{"formula": "Na2Mn3Cl8", "sg": "R-3m, #166", "case": "O_{Cl} defect (3-fold site), 1 in every 16 substituted", "xc": "DFT (PBEsol)", "lattice parameter along the a axis [Å]": 7.153, "unit cell dimension c [Å]": 19.88, "average distance from the dopant site to its 3 nearest neighbors [Å]": 1.967, "change in average atomic volume [%]": -3.197}
{"formula": "CrIrPt2", "sg": "P4/mmm, #123", "case": "Ga_{Pt} defect, 1 in every 16 substituted", "xc": "DFT (r2SCAN)", "lattice parameter along the a axis [Å]": 3.847, "unit cell dimension c [Å]": 3.893, "average distance from the dopant site to its 12 nearest neighbors [Å]": 2.717, "change in average atomic volume [%]": -0.088}
{"formula": "Y2Pd4CuGa3", "sg": "C222, #21", "case": "Li_{Pd} defect (site 2 of 3), 1 in every 12 substituted", "xc": "DFT (r2SCAN)", "lattice parameter along the a axis [Å]": 5.668, "cell length b [Å]": 5.723, "unit cell dimension c [Å]": 11.06, "average distance from the dopant site to its 8 nearest neighbors [Å]": 2.668, "change in average atomic volume [%]": 0.111}
{"formula": "HfTi7C4N4", "sg": "R3m, #160", "xc": "DFT (r2SCAN)", "lattice parameter along the a axis [Å]": 3.060, "unit cell dimension c [Å]": 59.81}
{"formula": "Sr3CuPtO6", "sg": "C2/c", "xc": "DFT (r2SCAN)", "remark": "not the ground state", "lattice parameter along the a axis [Å]": 9.346, "cell length b [Å]": 9.743, "unit cell dimension c [Å]": 6.687, "measured": "a = 9.31, b = 9.72, c = 6.68 Å (on the paper's own axes)"}
{"formula": "Hf2SnS2Se4", "sg": "P3m1, #156", "case": "As_{Se} defect (site 2 of 4), 1 in every 16 substituted", "xc": "r2SCAN+D3(BJ)", "lattice parameter along the a axis [Å]": 3.729, "unit cell dimension c [Å]": 18.22, "average distance from the dopant site to its 3 nearest neighbors [Å]": 2.639, "change in average atomic volume [%]": -0.758}
{"formula": "HfS3", "sg": "P2_1/m, #11", "case": "Y_{Hf} defect, 1 in every 8 substituted", "xc": "r2SCAN+D3(BJ)", "lattice parameter along the a axis [Å]": 5.126, "cell length b [Å]": 3.616, "unit cell dimension c [Å]": 9.063, "average distance from the dopant site to its 8 nearest neighbors [Å]": 2.775, "change in average atomic volume [%]": 2.213}
{"formula": "Ga2AlPAs2", "sg": "Imm2, #44", "case": "Pb_{Ga} defect (next to 2 As and 2 P), biaxial ε_∥ = -1% on (010) ≡ {100}_tet, 10% Pb", "xc": "DFT (PBEsol)", "lattice parameter along the a axis [Å]": 3.921, "cell length b [Å]": 4.060, "unit cell dimension c [Å]": 16.57, "average distance from the dopant site to its 4 nearest neighbors [Å]": 2.688, "change in average atomic volume [%]": 1.884}
{"formula": "LaPtAl", "sg": "Pnma, #62", "xc": "DFT (r2SCAN)", "lattice parameter along the a axis [Å]": 7.300, "cell length b [Å]": 4.570, "unit cell dimension c [Å]": 7.831}
{"formula": "ScHf2NiCu2Al3", "sg": "Amm2, #38", "xc": "DFT (r2SCAN)", "lattice parameter along the a axis [Å]": 3.965, "cell length b [Å]": 11.17, "unit cell dimension c [Å]": 6.489, "mass density [g/cm^3]": 7.726, "average nearest-neighbour interatomic distance [Å]": 2.549, "shortest interatomic distance [Å]": 2.482}
{"formula": "HfZrSe3Te", "sg": "P-3m1", "case": "As substituting for Se (site 1 of 3), 1 in 18", "xc": "r2SCAN+D3(BJ)", "lattice parameter along the a axis [Å]": 3.814, "unit cell dimension c [Å]": 25.11, "average distance from the dopant site to its 3 nearest neighbors [Å]": 2.634, "change in average atomic volume [%]": -1.283}
{"formula": "Pd7AlGe2", "sg": "I4/mmm, #139", "case": "As_{Ge} defect, 1 in every 6 substituted", "xc": "DFT (r2SCAN)", "lattice parameter along the a axis [Å]": 3.996, "unit cell dimension c [Å]": 19.58, "average distance from the dopant site to its 8 nearest neighbors [Å]": 2.505, "change in average atomic volume [%]": 0.197}
{"formula": "W2SeTe3", "sg": "P-3m1, #164", "xc": "r2SCAN+rVV10", "lattice parameter along the a axis [Å]": 3.476, "unit cell dimension c [Å]": 27.92}
{"formula": "V3B2", "sg": "P4/mbm, #127", "case": "Cu_{V} defect (6-fold site), doped with 8.33% copper", "xc": "DFT (r2SCAN)", "lattice parameter along the a axis [Å]": 5.694, "unit cell dimension c [Å]": 3.020, "average distance from the dopant site to its 6 nearest neighbors [Å]": 2.291, "change in average atomic volume [%]": 0.172}
{"formula": "La2Cu2O5", "sg": "Pbam, #55", "case": "Lu_{La} defect, 1 in every 8 substituted", "xc": "DFT (PBEsol)", "lattice parameter along the a axis [Å]": 5.437, "cell length b [Å]": 10.37, "unit cell dimension c [Å]": 3.824, "change in average atomic volume [%]": -0.571}
{"formula": "K2LaO6At", "sg": "Fm-3m", "xc": "DFT (r2SCAN)", "lattice parameter along the a axis [Å]": 8.669}
{"formula": "K2As3", "sg": "Fmmm, #69", "xc": "DFT (r2SCAN)", "lattice parameter along the a axis [Å]": 8.759, "cell length b [Å]": 9.820, "unit cell dimension c [Å]": 14.85}
{"formula": "Mo3RuN4", "sg": "P-6m2", "case": "Nb substituting for Mo (site 1 of 4), 16.7% Nb", "xc": "DFT (r2SCAN)", "lattice parameter along the a axis [Å]": 2.881, "unit cell dimension c [Å]": 22.50, "change in average atomic volume [%]": 1.565}
{"formula": "Y4Ir3Au", "sg": "P4/mmm, #123", "xc": "DFT (r2SCAN)", "lattice parameter along the a axis [Å]": 3.409, "unit cell dimension c [Å]": 14.27, "mass density [g/cm^3]": 11.31, "average nearest-neighbour interatomic distance [Å]": 2.968, "mean separation ⟨d⟩ between gold and its 14 closest neighbors [Å]": 3.273}
{"formula": "beta-ZnP2", "sg": "P2_1/c, #14", "case": "Bi_{P} defect (site 1 of 4), 1 in every 32 substituted", "xc": "DFT (r2SCAN)", "lattice parameter along the a axis [Å]": 8.856, "cell length b [Å]": 7.304, "unit cell dimension c [Å]": 7.588, "average distance from the dopant site to its 4 nearest neighbors [Å]": 2.581, "change in average atomic volume [%]": 1.794}
{"formula": "LiFeAl2O6", "sg": "C2/m, #12", "case": "Mn_{Fe} defect, 1 in every 5 substituted", "xc": "hybrid DFT (HSE06)", "remark": "not the ground state", "lattice parameter along the a axis [Å]": 4.833, "cell length b [Å]": 8.422, "unit cell dimension c [Å]": 5.473, "average distance from the dopant site to its 6 nearest neighbors [Å]": 1.873, "change in average atomic volume [%]": 0.406}
{"formula": "Sc10Ga3As3", "sg": "P-62m, #189", "case": "Ti_{Sc} defect (next to 3 As, 3 Ga and 2 Sc), doped with 5% titanium", "xc": "DFT (r2SCAN)", "lattice parameter along the a axis [Å]": 7.917, "unit cell dimension c [Å]": 5.858, "average distance from the dopant site to its 8 nearest neighbors [Å]": 2.818, "change in average atomic volume [%]": -1.221}
{"formula": "Cd5B3O9F", "sg": "Cm, #8", "xc": "DFT (PBEsol)", "lattice parameter along the a axis [Å]": 8.022, "cell length b [Å]": 15.86, "unit cell dimension c [Å]": 3.423}
{"formula": "RbSnSe2S", "sg": "P-1, #2", "xc": "DFT (r2SCAN)", "lattice parameter along the a axis [Å]": 6.925, "cell length b [Å]": 7.322, "unit cell dimension c [Å]": 7.917}